DFT results

According to PBEsol, a slab model of the (11-20) surface of Ba5Sr2 (roughly 10 Å in thickness, corresponding to a {110} face of the cubic parent) has a vacuum work function of 2.50 eV.
According to r²SCAN+SOC, the (10-10) surface of Au3Cu2Zn3 (space group P-62m) (12.1 Å film) has a vacuum work function of 4.49 eV.
At the LDA level, the rhombohedral Co2PtNi2 (10-11) surface (space group R-3m, #166) (film thickness 4.4 Å) shows a vacuum work function of 5.02 eV.
At the WC level, the tetragonal HfPd2Si2 (100) surface (space group I4/mmm, #139) (film thickness 7.8 Å) shows a vacuum work function of 4.73 eV.
According to rVV10, a freestanding sheet of trigonal NbSn2S6 (space group P-31m, #162) (3-layer-thick film) (remark: doubtful: the cells may differ in a second way, such as a distortion that only some of them made, so their differences needn't come from the stated change) has a vacuum work function of 6.19 eV.
At the r2SCAN level, the hexagonal PtAg5 (10-10) surface (space group P-62m, #189) (film thickness 17.0 Å) shows a vacuum work function of 4.15 eV.
According to BEEF-vdW, the tetragonal FeRhAl2 (110) surface (space group P4/mmm, #123) (film thickness 4.1 Å) has a vacuum work function of 4.71 eV.
According to BEEF-vdW, the rhombohedral ScHf2Zr4 (11-20) surface (space group R-3m, #166) (film thickness 7.9 Å) has a vacuum work function of 3.35 eV.
At the HSE06 level, the (100) surface of TaW2B4 (space group Immm) (7.7 Å film) shows a vacuum work function of 4.45 eV.
At the r2SCAN level, the (001) surface of YAu2 (space group I4/mmm) (13.4 Å film) shows a vacuum work function of 4.64 eV.
At the HSE06 level, a slab model of the (001) surface of Ti2Nb (roughly 13 Å in thickness, outermost Ti sites occupied by Ta) shows a vacuum work function of 3.55 eV.
At the r²SCAN+SOC level, the monoclinic Y6C2N (010) surface (space group C2/m, #12) (film thickness 5.3 Å) shows a vacuum work function of 2.95 eV.
At the SCAN+rVV10 level, the tetragonal MnFe2Ni3 (101) surface (space group P4/mmm, #123) (film thickness 7.2 Å) (remark: doubtful) shows a vacuum work function of 4.44 eV.
According to PBEsol, the monoclinic Sr5Ca2 (100) surface (space group C2/c, #15) (film thickness 9.1 Å) has a vacuum work function of 2.55 eV.
At the PBEsol level, the (100) surface of Y2Ag2Sn (space group P4/mbm) (15.2 Å film) shows a vacuum work function of 3.26 eV.
According to PBEsol, the rhombohedral Sc4S (10-11) surface (space group R-3m, #166) (film thickness 11.7 Å) has a vacuum work function of 2.98 eV.
At the HSE06 level, the orthorhombic Ir5Pt (010) surface (space group Cmmm, #65) (film thickness 17.3 Å) shows a vacuum work function of 5.82 eV.
According to r2SCAN, a slab model of the (100) surface of TaGa2Al (~11 Å thick ({110} of the parent tetragonal lattice), outermost Al replaced by In) has a vacuum work function of 4.31 eV.
According to HSEsol, the (110) surface of Hf2Ti3CN4 (space group I4mm) (6.5 Å film) has a vacuum work function of 2.63 eV.
At the r2SCAN level, the orthorhombic HfAu5 (100) surface (space group Cmmm, #65) (film thickness 13.0 Å) shows a vacuum work function of 4.85 eV.
At the vdW-DF-cx level, the (100) surface of Ta3Mo (space group Pmma) (6.9 Å film) shows a vacuum work function of 4.42 eV.
At the LDA level, a slab model of the (001) surface of BaNiGe (about 8 Å thick, orientation given in the ordered crystal's axes, with tin in place of the outermost germanium) shows a vacuum work function of 4.43 eV.
According to HSE06, the hexagonal ScOsGe (10-10) surface (space group P-62m, #189) (film thickness 18.0 Å) (remark: doubtful) has a vacuum work function of 4.18 eV.
At the r²SCAN+SOC level, the (11-20) surface of SrCa2Zn2Si2 (space group R-3m) (4.2 Å film) shows a vacuum work function of 2.92 eV.
At the rVV10 level, the tetragonal Nb2WSi2 (101) surface (space group P4/mbm, #127) (film thickness 9.3 Å) shows a vacuum work function of 4.20 eV.
According to r2SCAN, the (001) surface of Y2PtSi (space group P21/m) (21.9 Å film) has a vacuum work function of 2.32 eV.
At the r2SCAN level, the tetragonal TaNbWMo (110) surface (space group P4mm, #99) (film thickness 11.3 Å) shows a vacuum work function of 4.64 eV.
At the PBEsol level, the tetragonal BaRh2Ge2 (101) surface (space group I4/mmm, #139) (film thickness 11.8 Å) shows a vacuum work function of 4.20 eV.
According to r2SCAN, the tetragonal Y2ZnAl (110) surface (space group P4/mmm, #123) (film thickness 5.0 Å) has a vacuum work function of 3.36 eV.
According to PBEsol, a slab model of the (110) surface of Rh4Pt5 (~12 Å thick ({100} of the parent cubic lattice), outermost Pt replaced by Ni) has a vacuum work function of 4.97 eV.
According to r2SCAN, the (001) surface of FeSi2 (space group P4/mmm) (10.2 Å film) has a vacuum work function of 5.59 eV. Experimentally, FeSi2 (Cmce) has a work function of 4.7 eV (film, ultraviolet photoelectron spectroscopy).
At the PBEsol level, the (11-20) surface of ZrIrAs (space group P-6m2) (6.5 Å film) shows a vacuum work function of 4.12 eV.